With r2SCAN, we obtain for Pd3AuSn2Sb6 [#148] a net spin moment of 0.00 μB per atom. With r²SCAN+U, we obtain for chromium potassium sulfate [#147] (remark: the magnetic order is undecided) a net spin moment of 0.25 μB per atom. As measured, KCr(SO4)2 (P-3) has a saturation moment per atom of 0.25 μB (powder, 1.8 K, magnetisation against field). With G0W0@r²SCAN, before the exciton, we obtain for Li4SrP2 [#166] a calculated G₀W₀ quasiparticle gap (excitonic effects neglected) of 2.11 eV. Calculations on CaBeO2 [I-42d] with r2SCAN yield a G-modulus of 56 GPa and a tensile modulus of 149 GPa. With r2SCAN, we obtain for Na2Li2BaTe3 [#99] a V/N of 29.7 A^3/atom. With r2SCAN, we obtain for NaAgF6 [R-3] a V/N of 13.9 A^3/atom. With PBE, we obtain for La4Mo2O9 [#82] a calculated E_gap of 1.07 eV. With r²SCAN+rVV10, we obtain for BaCdSi4S10 [I-4] an E_f of -0.97 eV/atom. With HSE06, we obtain for Cs2CaMgBi2 [Ibam] a calculated E_gap of 1.41 eV. With r2SCAN, we obtain for CaFe3O5 [Cmcm] an E_f of -1.99 eV/atom. Calculations on Zr2Sb [#139] with PBE yield a V/N of 22.8 A^3/atom. Calculations on CoAlGe [#62] with r2SCAN yield an E_f of -0.23 eV/atom. Calculations on Ba4Mo13O14N7 [Pmna] with r2SCAN (remark: the magnetic order is undecided) yield a largest atomic magnetic moment of 0.74 μ_B, a μ_0M_s of 0.06 T and a modulus of the electron spin polarization P(EF) of 24 %. With HSE06, we obtain for ordered MgTe0.25Se0.75 [#121] a calculated E_gap of 3.31 eV. With HSE06, we obtain for Rb2Ag2SnTe4 [#42] a calculated minimum direct band gap of 1.27 eV, a density of 5.34 g/cm3 and an E_hull (compound itself excluded from the hull) of -9 meV per atom. With r2SCAN, we obtain for TiTaH [#3] a net spin moment of 0.14 μB per atom. With r²SCAN+U, we obtain for sodium manganese dioxide [#62] a V/N of 11.1 A^3/atom. Experiment gives NaMnO2 (C2/m) a volume of 10.70 Å³/atom (diffraction). Calculations on CaAl3 [#221] (spin polarization neglected) with r2SCAN yield a density of 2.56 g/cm3, a cohesive energy of the solid of 3.36 eV/atom and a N(EF) of 0.27 per eV per atom. Calculations on LiIr2B2 [#139] with r2SCAN yield a net spin moment of 0.00 μB per atom. With r²SCAN+U, we obtain for MnV2O5 [#2] a V/N of 10.5 A^3/atom. With HSE06, we obtain for NaZnBO3 [#15] a calculated minimum direct band gap of 4.83 eV and a density of 4.01 g/cm3. Calculations on Eu2YBe2Si4 [#164] with r2SCAN yield a net spin moment of 1.60 μB per atom. Calculations on CsCl-type CoGa with r2SCAN yield a V/N of 11.7 A^3/atom. In the lab, it shows a volume of 11.92 Å³/atom (diffraction). Calculations on SrNiAl4 [#63] with r2SCAN yield a net spin moment of 0.00 μB per atom. With PBEsol, we obtain for RbPbCl3 [Pnma] a V/N of 32.6 A^3/atom. Calculations on ScAlF6 [#225] with G0W0 with the Bethe-Salpeter equation (from r²SCAN) yield a calculated optical energy gap from BSE on top of G0W0 of 9.25 eV, a lowest direct exciton energy (G0W0+BSE) of 9.25 eV and a calculated exciton binding energy Eb accounted for in the optical band gap of 3.19 eV. Calculations on hexagonal hafnium diboride with PBE yield a density of 11.12 g/cm3, an E_hull (compound itself excluded from the hull) of -341 meV per atom, a cohesive energy of the solid of 7.31 eV/atom and a N(EF) of 0.09 per eV per atom. Experiment gives it a density of 11.2 g/cm³ (AlB2 type, X-ray density) and a cohesive energy of 7.24 eV per atom (hexagonal, atomization energy from thermochemical data at 298 K). Calculations on TlTiCl3 [C2/c] with r²SCAN+U+rVV10 yield a V/N of 25.4 A^3/atom. With r2SCAN, we obtain for YZrS2 [P4/mmm] a net spin moment of 0.00 μB per atom. Calculations on Hf8Pd11 [#99] with r2SCAN yield a V/N of 18.1 A^3/atom. With DD-r²SCANH with spin-orbit coupling, we obtain for Cs2ZnSiO4 [#8] a calculated E_gap of 7.58 eV. With r²SCAN+rVV10, we obtain for Rb3CuAu2S3 [#11] a B0 of 15 GPa.